PBEsol run on orthorhombic CdMg2Se2Te [#36] finished: bulk modulus B = 45 GPa
r2SCAN run on monoclinic B3N4Ti [#6] (remark: without LO-TO splitting) finished: maximum zone-center phonon frequency (no LO-TO splitting) = 1234 1/cm
PET-OMAD-S (machine-learned potential) run on hexagonal InRbS4Y2 [#187] (remark: without LO-TO splitting) finished: maximum zone-center phonon frequency (no LO-TO splitting) = 310 1/cm
HSE12s run on trigonal CuY3Zn2 [#164] finished: mean atomic volume = 22.9 Å³ per atom
WC run on tetragonal InPt2SbTi2 [#122] finished: calculated bandgap energy = 0.74 eV
PBEsol run on orthorhombic CoZnZr [#63] finished: mean atomic volume = 14.9 Å³ per atom
PBEsol run on triclinic AsAu2InS4 [#1], in the unit cell of InAu2AsSe4 finished: avg. 1NN shell distance (S site) = 2.514 Å
r2SCAN+D4 run on MgCdSeS [Pmm2], -0.75% biaxial strain in the (001) plane finished: energy relative to the unstrained structure = 1.056 meV per atom, ⟨σ_∥⟩ (tension positive) = -1.126 GPa
PBEsol run on Ba3SiSe4O [R3m] finished: average high-frequency dielectric constant = 5.459, direction-averaged n(0) = 2.336, refractive index difference n_e − n_o = -0.234
LDA run on trigonal HfOTi [#156], in the unit cell of HfZrO finished: DOS within ~0.2 eV of E_F = 0.393 states/eV per atom, ⟨v_F⟩ = 3.809 10⁵ m/s
HSE06 run on monoclinic In2O7Ti2 [#12], biaxial ε_∥ = -1%, (001) plane finished: calculated bandgap energy = 4.91 eV
LDA run on hexagonal Hf3Se8W [#187], in the unit cell of WHf3S8 finished: DOS within ~0.4 eV of E_F = 0.279 states/eV per atom
PBEsol run on orthorhombic AgInTi5Zr [#25] finished: bulk modulus B = 120 GPa
B1WC run on Mg2CdZnTe4 [Pmm2] (remark: doubtful: it includes the strain energy of another functional's geometry) finished: mixing enthalpy with respect to Pmm2 Cd3ZnTe4 and Pmm2 Mg3ZnTe4 = 1.635 meV per atom
r2SCAN+D4 run on tetragonal In2Se4Zn [#111] finished: mean atomic volume = 27.0 Å³ per atom; vs expt.: In2Se4Zn (I-4): volume = 26.60 Å³/atom (diffraction)
PBEsol run on tetragonal AlKTe2 [#122] finished: softest optical mode frequency at q = 0 (negative if unstable) = 32.99 1/cm, average high-frequency dielectric constant = 5.865, direction-averaged n(0) = 2.422, refractive index difference n_e − n_o = -0.096
r2SCAN run on RbIBr2 [P63/mmc] (remark: without LO-TO splitting) finished: maximum zone-center phonon frequency (no LO-TO splitting) = 203 1/cm
PET-OMat-S (machine-learned potential) run on cubic MgNiPdSc [#216] finished: polycrystalline longitudinal elastic wave velocity v_l = 4.884 km s⁻¹, polycrystalline shear wave velocity = 2.285 km s⁻¹, elastic Debye temperature θ_D = 303.0 K
PBEsol+SOC run on hexagonal As2SiV3Zr3 [#189], in the unit cell of Zr3Ti3SiAs2 finished: magnetic moment = 0.37 μ_B/atom
r2SCAN run on orthorhombic AgAlCoNi [#25] finished: heat of formation = 0.05 eV per atom
LDA run on MgZn4SeTe4 [R3m] finished: heat of formation = -0.39 eV per atom
rev-vdW-DF2 run on CaAuAg [Imma] finished: DOS within ~0.2 eV of E_F = 0.609 states/eV per atom
HISS run on hexagonal LaRh2Zn3 [#191], +1% [1-100] uniaxial strain finished: DOS within ~0.2 eV of E_F = 0.478 states/eV per atom, energy relative to the unstrained structure = 0.330 meV per atom, applied uniaxial stress (σ > 0 for tension) = 0.691 GPa
PBEsol run on Nb3In [Pm-3n], +1% biaxial strain in the (110) plane, other dimensions held finished: DOS within ~0.2 eV of E_F = 1.583 states/eV per atom, energy relative to the unstrained structure = 3.588 meV per atom, ⟨σ_∥⟩ (tension positive) = 3.093 GPa
PBEsol run on chalcopyrite GeMgP2, +2.4% [001] uniaxial strain finished: energy relative to the unstrained structure = 1.506 meV per atom, applied uniaxial stress (σ > 0 for tension) = 0.956 GPa
r2SCAN run on tetragonal Ba2O6SnTa [#123], pressure: 4 GPa finished: DOS within ~0.2 eV of E_F = 0.156 states/eV per atom
PBEsol run on CsCl-type CoSi [#221], -0.5% [001] uniaxial strain finished: magnetic moment = 0.24 μ_B/atom
r2SCAN run on triclinic BiBr3Cl3Li2Rb [#1] finished: average distance from Br to its 3 nearest neighbors = 2.836 Å
PBEsol run on trigonal Pb2SSe2Sn [#164] (remark: without LO-TO splitting) finished: maximum zone-center phonon frequency (no LO-TO splitting) = 202 1/cm
PET-OMat-S (machine-learned potential) run on tetragonal MnV2 [#139], biaxial ε_∥ = -1%, (110) plane finished: softest optical mode frequency at q = 0 (negative if unstable) = 223.3 1/cm
r2SCAN run on tetragonal HfPd2Sr [#123] finished: mean atomic volume = 21.7 Å³ per atom
r2SCAN run on rhombohedral CsF6Rb2Sb [#146] finished: conduction-band effective mass = 2.21 m_0